zinc-blende CoO (space group F-43m) | HSE | largest atomic moment 2.46 μB | magnetisation 0.00 T | lead of parallel spins over the best other order -89 meV per magnetic atom [lab value: CoO (NaCl type): ordered moment 3.8 μB (for Co, low temperature, type 2 structure, moment 11.5 deg from [001], neutron diffraction)]
barium cobalt sulfide BaCoS2 (space group I-42d, tetragonal) | r²SCAN | largest atomic moment 2.23 μB | magnetisation 0.00 T | lead of parallel spins over the best other order -94 meV per magnetic atom [lab value: BaCoS2 (P4/nmm): ordered moment 3 μB (for Co, roughly, by neutron diffraction, on a powder)]
lithium silver fluoride Li2AgF4 (space group Aea2, orthorhombic) | r²SCAN | largest atomic moment 0.45 μB | magnetisation 0.00 T | lead of parallel spins over the best other order -66.6 meV per magnetic atom
NaPdZr2F11 (space group C2/m) | r²SCAN | largest atomic moment 1.47 μB | magnetisation 0.10 T | lead of parallel spins over the best other order 0.0 meV per magnetic atom
potassium iron fluoride KFe2F6 (space group C2/m, monoclinic) | r2SCAN+rVV10 | largest atomic moment 3.75 μB | magnetisation 0.00 T | lead of parallel spins over the best other order -3 meV per magnetic atom
chromium antimonate (space group P-42_1m, tetragonal) | r2SCAN+U | largest atomic moment 2.42 μB | magnetisation 0.00 T | lead of parallel spins over the best other order -10 meV per magnetic atom
NeFe2F6 (space group Fm-3m) | r2SCAN+U | largest atomic moment 4.08 μB | magnetisation 0.00 T | lead of parallel spins over the best other order -171 meV per magnetic atom
ruthenium vanadium fluoride RuVF8 (space group P-1, triclinic) | r2SCAN+U | largest atomic moment 1.05 μB | magnetisation 0.00 T | lead of parallel spins over the best other order -5 meV per magnetic atom
W2MoO2Br11 (space group P1) | r2SCAN+rVV10 (remark: the magnetic order is undecided) | largest atomic moment 1.98 μB | magnetisation 0.00 T | lead of parallel spins over the best other order -148 meV per magnetic atom
K3Fe8F24 (space group C2) | r2SCAN+U+rVV10 (remark: the magnetic order is undecided) | largest atomic moment 4.09 μB | magnetisation 0.15 T | lead of parallel spins over the best other order -4 meV per magnetic atom
barium chromium nitride Ba2Cr2N5 (space group R-3m, rhombohedral) | r²SCAN (remark: the magnetic order is undecided) | largest atomic moment 0.27 μB | magnetisation 0.05 T | size of the spin polarisation at Fermi level 23 % | lead of parallel spins over the best other order 0.0 meV per magnetic atom
gadolinium copper sulfide Gd3CuS5 (space group Cmc2_1, orthorhombic) | GGA-PBE | largest atomic moment 6.89 μB | magnetisation 0.43 T | size of the spin polarisation at Fermi level 75 % | lead of parallel spins over the best other order -5 meV per magnetic atom
MgFe2F6 (space group C2/m) | GGA-PBE | largest atomic moment 3.44 μB | magnetisation 0.00 T | lead of parallel spins over the best other order -0.9 meV per magnetic atom
uranium tantalum nitride U2TaN3 (space group P6_3/mmc, hexagonal) | r²SCAN | largest atomic moment 1.64 μB | magnetisation 0.00 T | size of the spin polarisation at Fermi level 0.0 % | lead of parallel spins over the best other order -39 meV per magnetic atom
lithium titanium chloride LiTiCl4 (space group Fmmm, orthorhombic) | r2SCAN+rVV10 | largest atomic moment 0.76 μB | magnetisation 0.00 T
thallium copper palladium oxide Tl2Cu3Pd3O8 (space group C2/c, monoclinic) | HSE06+D3 | largest atomic moment 0.68 μB | magnetisation 0.00 T